Simulation summary

fcc Ca in Fm-3m
functional: rev-vdW-DF2
incompressibility: 17 GPa
experiment: bulk modulus = 17.2 GPa

c-BN
functional: r2SCAN, Reuss's bound at 300 K
incompressibility: 378 GPa
experiment: bulk modulus = 369 GPa (cubic)

rhombohedral K2Mg(CO3)2 in R-3m
functional: PBE+D3, Reuss's bound, as under hydrostatic pressure
incompressibility: 51 GPa
experiment: bulk modulus = 57 GPa (single crystal, synchrotron single-crystal XRD in a diamond-anvil cell)

corundum-type Ti2O3 in R-3c
functional: vdW-DF2
incompressibility: 197 GPa
experiment: bulk modulus = 207.6 GPa (adiabatic)

R-phase BiFeO3
functional: revPBE+D3
incompressibility: 109 GPa
experiment: bulk modulus = 100 GPa (powder, synchrotron XRD in a diamond anvil cell at room temperature)

Tl in P63/mmc
functional: OFR2
incompressibility: 35 GPa
experiment: bulk modulus = 35.9 GPa (298 K, isothermal)

Pb3Bi2S6 in Cmcm
functional: r2SCAN meta-GGA
incompressibility: 48 GPa

hübnerite (MnWO4)
functional: optB88-vdW
incompressibility: 131 GPa
experiment: bulk modulus = 131 GPa (single crystal, high-pressure single-crystal diffraction of Macavei and Schulz)

cadmoselite (CdSe)
functional: HSEsol
incompressibility: 55 GPa
experiment: bulk modulus = 53.7 GPa (wurtzite)

kagome CsTi3Bi5
functional: optB86b-vdW, Reuss's bound, as under hydrostatic pressure
incompressibility: 24 GPa

cubic elpasolite Cs2KMnF6
functional: r2SCAN0
incompressibility: 40 GPa

γ'-MoC
functional: vdW-DF-cx
incompressibility: 352 GPa